Computed values

HgTe (space group F-43m) by r2SCAN0 => TO phonon at Γ 105 cm⁻¹; vs measured: zone-centre TO phonon 118 cm⁻¹ (300 K)
NaCl-type CeS by rVV10 => isotropic shear modulus 48.3 GPa, isotropic Young's modulus 119 GPa, isotropic Poisson's ratio 0.228, elastic constant C11 206 GPa, elastic constant C12 6.0 GPa, elastic constant C13 6.0 GPa
CsDyZnTe3 (space group Cmcm) by B3LYP => formation energy -1.3 eV per atom
rhombohedral TaAgO3 (space group R3c), r2SCAN-optimized structure by G₀W₀@PBE => computed band gap 3.5 eV
L21 SnCuRh2 by r²SCAN => cohesive energy 4.85 eV per atom
hexagonal GaCr2C (space group P6_3/mmc) by B3LYP => volume 13 Å³ per atom
orthorhombic InGdBa2Se5 (space group Cmc2_1) by revPBE+D3 => formation energy -1.7 eV per atom
orthorhombic CrC6O6 (space group Pnma) by PBE => formation energy -0.8 eV per atom
monoclinic Nb2Rb3AsSe11 (space group Cc) by optB86b-vdW => formation energy -0.8 eV per atom
chalcopyrite GaCuSe2 (space group I-42d), r2SCAN-optimized structure by PBE0 => computed least direct gap 1.96 eV; vs measured: band gap 1.63 eV
szomolnokite (FeSO4·H2O) (space group C2/c) by revPBE+D3 (remark: D3 may have made this false) => spin moment of Fe 3.35 μB
cubic perovskite ZrBaO3 by HSE06 => static dielectric constant 55; vs measured: static permittivity 43 (perovskite, 298 K)
triclinic Ta2Tl4S11 (space group P-1) by MS2 => formation energy -0.6 eV per atom
hexagonal GaPtMn by BLYP => formation energy -0.4 eV per atom
spinel CdCr2Se4 (space group Fd-3m), on the r2SCAN+D4 structure by HSE06 (remark: on the structure from r²SCAN+D4) => electronic permittivity 8.75; vs measured: electronic permittivity 11 (spinel, 295 K)
corundum-type Ta2Mg4O9 by r2SCAN+rVV10 => volume 11 Å³ per atom; vs measured: volume 10.82 Å³/atom (diffraction)
rhombohedral K2CaC2O6 (space group R-3m) by PBE+D3 => volume 14 Å³ per atom; vs measured: volume 13.76 Å³/atom (diffraction)
Rh2VSn (space group I4/mmm) by LAK => spin moment of V 1.93 μB
orthorhombic TiB (space group Pnma) by PBE+D3 => formation energy -0.9 eV per atom; vs measured: formation enthalpy -160.25 kJ/mol (298 K)
full-Heusler VRu2Ge by r2SCAN0 => volume 13 Å³ per atom
stannite SnCdCu2Se4 by r²SCAN => volume 25 Å³ per atom; vs measured: volume 24.26 Å³/atom (diffraction)
orthorhombic Ir2S3 (space group Pbcn) by PET-OMat (a learned potential that was trained on PBE), at its own relaxed structure and not DFT's => volume 16 Å³ per atom
CoTiO3 (space group R-3) by PBE+D3 (remark: D3 may have made this false) => spin moment of Co 2.41 μB; vs measured: ordered moment 3.08 μB (for Co, at 1.5 K, by neutron diffraction, on a powder)
orthorhombic SbSBr (space group Pnma) by PBE (remark: it relaxed far from the starting structure) => formation energy -0.5 eV per atom
L21 InTiNi2 by revTPSS => magnetic moment 0.0 μB per atom
cubic ZnTe by BLYP => longitudinal speed of sound 3.54 km/s, transverse speed of sound 2.03 km/s, Debye temperature 211 K; vs measured: longitudinal speed of sound 3.8 km/s (298 K), Debye temperature 223 K
orthorhombic Ga2CaO4 (space group Pna2_1) by r2SCAN0 (remark: of the electrons alone, at long wavelengths) => refractive index 1.73, birefringence 0.0393; vs measured: Ga2CaO4 (phase not stated): refractive index 1.751 (at 589 nm, least principal value)
BaH2 (space group Pnma) by RPBE => computed least direct gap 3.57 eV
wurtzite AlN (space group P6_3mc) by PBEsol, Reuss's bound at 300 K, on the crystal relaxed again in that => bulk modulus 195 GPa; vs measured: bulk modulus 208 GPa (wurtzite, powder, high-pressure XRD)
bcc Ta by MS2 => lattice constant a 3.276 Å; vs measured: a = 3.3 Å (bcc, bulk)
orthorhombic ZrLa2S5 (space group Pnma) by optB88-vdW => volume 22 Å³ per atom; vs measured: volume 21.71 Å³/atom (100 K, diffraction)
tetragonal MnPb2O4 (space group P-42_1c) by PBE0 => formation energy -1.4 eV per atom